First-principles data

LDA predicts that AgMgPdSn (F-43m) (on the lattice of LiMgPdSn) has a calculated band gap of 0.00 eV.
PBE predicts that rutile GeO₂ (P = 1.5 GPa) has a calculated band gap of 1.21 eV. When GeO2 (rutile, P42/mnm) at ambient pressure is measured, the band gap is 4.68 eV (10 K, optical absorption).
PBE+D4 predicts that MgO (Fm-3m) has a calculated band gap of 4.30 eV. When it is measured, the band gap is 7.7 eV (approximate).
PBE0@PBE gives Na₂Te (Fm3̄m) ((001)-plane biaxial strain: -1.6%) a calculated band gap of 3.57 eV.
r²SCAN gives MoSi2-type Ni₂Ta ([110] axis strained uniaxially by +1%) a calculated band gap of 0.00 eV.
GW (G0W0@PBE) gives BaBiLi (P6₃/mmc) a calculated band gap of 0.86 eV.
PBE gives AlCu (P3m1) a calculated band gap of 0.00 eV. When AlCu (body-centered orthorhombic) is measured, the band gap is 0 eV (metallic, no gap).
PBE predicts that hcp Re ((101̄0)-plane biaxial strain: +1.5%) has a calculated band gap of 0.00 eV. As measured, unstrained Re (P63/mmc) has a band gap of 0 eV (a metal, no gap).
PBE0 predicts that CuAlO2 (P63/mmc) (on the lattice of CuGaO2) has a calculated band gap of 3.89 eV.
HSE06@PBE predicts that AlGa₂P₂Sb (I4̄m2) (same cell size and shape as Ga₂AlP₂As) has a calculated band gap of 1.34 eV.
HSE06 gives Ga2AlN3 (P-3m1) a calculated band gap of 3.02 eV. As measured, Ga2AlN3 (alloy, P63mc) has a band gap of 4.09 eV (film, photoluminescence peak).
GW (G0W0@PBEsol) predicts that zinc-blende CdTe (F-43m) has a calculated band gap of 1.37 eV. Experimentally, it has a band gap of 1.44 eV.
HSE06@PBE predicts that InP has a calculated band gap of 1.32 eV. In the lab, it shows a band gap of 1.35 eV (cubic (-43m)).
PBE+D3(BJ) predicts that SiSn (P-6m2) (-0.8% biaxial strain in the (0001) plane) has a calculated band gap of 0.27 eV.
AM05 predicts that AgGaPtRu (F4̄3m) (same cell size and shape as RuPtAgAl) has a calculated band gap of 0.00 eV.
PBEsol0 predicts that 2H-CSi (P6₃mc) has a calculated band gap of 3.86 eV. As measured, it has a band gap of 3.2 eV (2H).